We ran GLLB-SC on Ba2TiSnO6 (space group Amm2) (+1.6% uniaxial strain along [100]) (remark: doubtful) and found that its hole mass (harmonic mean over directions) is 1.337 m_e. We ran PBEsol on ZnCdSeTe (space group Pmm2) and found that its longest distance from Se to its first shell of neighbours is 2.638 Å. When rock-salt hafnium monocarbide (sheared by +1.12% between the [001] and [110] axes) is calculated with LDA (remark: without LO-TO splitting), the highest zone-center phonon is 464 cm⁻¹. When Ga4Se3S (space group P3m1) is calculated with r²SCAN+D3(BJ), the hole mass (harmonic mean over directions) is 0.363 m_e. When Zr2NbVSi4 (space group Pmmm) is calculated with PET-OMAD-S (machine-learned potential), the formation energy is -0.45 eV per atom. We ran vdW-DF-cx on TaMoSe2Te2 (space group P-6m2) (remark: doubtful: it includes the strain energy of another functional's geometry) and found that its formation energy is -0.39 eV per atom. We ran PBEsol on intermetallic Zr2Ga3Al3 (space group I-4m2) (+1.6% (001) biaxial strain, out-of-plane dimension fixed) and found that its mean distance to the nearest neighbour is 2.843 Å, its shortest distance from Al to its first shell of neighbours is 2.852 Å and its longest distance from Al to its first shell of neighbours is 3.040 Å. When BNbC2 (space group R3m) is calculated with PBE, the volume is 10.3 Å³ per atom. When Pb2HfSnO6 (lead hafnium tin oxide) (space group P4mm) (cell parameters taken from Pb2TiSnO6) is calculated with RPBE, the hole mass (harmonic mean over directions) is 0.727 m_e. When CuAu-I ordered InGaAs2 (space group P-4m2) is calculated with PBE+D3(BJ), the lowest optical phonon at the zone centre (negative if imaginary) is 59.27 cm⁻¹. When In3Cu5O4 (indium copper oxide) (space group Cm) (at 6 GPa) is calculated with PBEsol, the volume is 14.5 Å³ per atom. We ran LDA (VWN) on HfZr4O10 (hafnium zirconium oxide) (space group I4/m) (+1.5% (100) biaxial strain, out-of-plane dimension fixed) and found that its calculated smallest direct gap is 3.310 eV. When SiGe3 (space group P-4m2) is calculated with PBEsol+SOC (remark: doubtful: the gap is so narrow that the bands may be crossed or inverted), the calculated band gap is 0.11 eV. We ran PBE on body-centered cubic nickel and found that its density of states within about 0.2 eV of the Fermi level is 1.635 states/eV per atom, its mean Fermi velocity is 2.697 10⁵ m/s, its spin polarisation near the Fermi level is -68.58 % and its largest spin moment on one atom is 0.613 μB. As measured, Ni (Fm-3m) has an ordered moment of 0.6 μB (for Ni, reduced to saturation at 0 K). When intermetallic MnFe2PdNi8 (space group Pmmm) is calculated with MACE-MPA-0 (machine-learned potential), the volume is 11.7 Å³ per atom. We ran PBE on hexagonal WC (space group P-6m2) and found that its density is 15.41 g/cm³, its mean distance to the nearest neighbour is 2.209 Å, its lattice constant a is 2.924 Å, its lattice constant c is 2.850 Å and its mean distance from the C site to its 6 nearest neighbours is 2.209 Å. Measurements on it find a density of 15.8 g/cm³ (hexagonal, X-ray density) and a = 2.906, c = 2.839 Å (α, hexagonal). We ran PBEsol on InGa2Al2Sb5 (indium gallium aluminum antimonide) (space group Imm2) (+2% equibiaxial strain in (100)) and found that its lattice constant a is 4.347 Å, its lattice constant b is 4.489 Å, its lattice constant c is 31.66 Å, its density is 4.930 g/cm³, its mean distance to the nearest neighbour is 2.697 Å and its shortest distance from Sb to its first shell of neighbours is 2.670 Å. We ran r2SCAN on titanium orthosilicate (space group F-43m) (cell parameters taken from GeSiO4) and found that its mean distance to the nearest neighbour is 1.602 Å and its mean distance from the Ti site to its 4 nearest neighbours is 1.745 Å. When SnHfO2S (space group P4/mmm) (at 4 GPa) is calculated with r2SCAN, the lattice constant a is 4.040 Å, the lattice constant c is 5.079 Å, the density is 7.235 g/cm³, the mean distance to the nearest neighbour is 2.291 Å, the shortest distance from S to its first shell of neighbours is 2.540 Å and the longest distance from S to its first shell of neighbours is 2.857 Å. We ran PBEsol on Pd3Ir2NiSi3 (space group Pm) and found that its density of states within about 0.2 eV of the Fermi level is 0.508 states/eV per atom. When Ba3CaMn4O12 (space group P-3m1) is calculated with PET-OMat-S (machine-learned potential) (remark: not the ground state), the elastic constant C44 is 49.54 GPa. We ran GW (G0W0 from PBE) on rock-salt NaF (space group Fm-3m) (-2% biaxial strain in the (111) plane) and found that its calculated band gap is 10.56 eV. In the lab, unstrained NaF (NaCl structure, Fm-3m) shows a band gap of 11.6 eV. We ran MS2 on NaPbI3 (sodium lead iodide) (space group Pm-3m) and found that its calculated band gap is 1.27 eV. We ran r2SCAN on β-Zr2N2S (+3% uniaxial deformation along [1-100], cell otherwise fixed) (remark: without LO-TO splitting) and found that its highest zone-center phonon is 649 cm⁻¹. We ran PBEsol on intermetallic CoPd (space group R-3m) (at 1.5 GPa) and found that its lattice constant a is 2.631 Å, its lattice constant c is 12.65 Å, its density is 10.86 g/cm³, its mean distance to the nearest neighbour is 2.599 Å, its shortest distance from Pd to its first shell of neighbours is 2.599 Å and its longest distance from Pd to its first shell of neighbours is 2.631 Å. We ran MACE-MPA-0 (machine-learned potential) on CSi5N8 (space group R-3m) and found that its lowest optical phonon at the zone centre (negative if imaginary) is -700.5 cm⁻¹. When intermetallic Co7FeNi8 (space group Fmmm) is calculated with MACE-MPA-0 (machine-learned potential), the bulk modulus is 219 GPa. We ran PBE on DyNi8Ge5 (dysprosium nickel germanide) (space group Pmmn) and found that its lattice constant a is 3.679 Å, its lattice constant b is 10.63 Å and its lattice constant c is 9.993 Å. When Ta2ReRu (space group Fm-3m) is calculated with PBE (remark: without LO-TO splitting), the highest zone-center phonon is 185 cm⁻¹. When SnSi3O8 (space group Cmmm) is calculated with GLLB-SC, the hole mass (harmonic mean over directions) is 1.741 m_e. We ran MACE-MPA-0 (machine-learned potential) on intermetallic Ti3Cu2Al2 (space group I4mm) (-3% equibiaxial strain in (001)) and found that its volume is 14.5 Å³ per atom. We ran PBEsol on InGaAlP3 (indium gallium aluminum phosphide) (space group Cm) and found that its longitudinal speed of sound in a polycrystal is 5.928 km/s, its transverse speed of sound in a polycrystal is 3.321 km/s and its elastic Debye temperature is 393.7 K.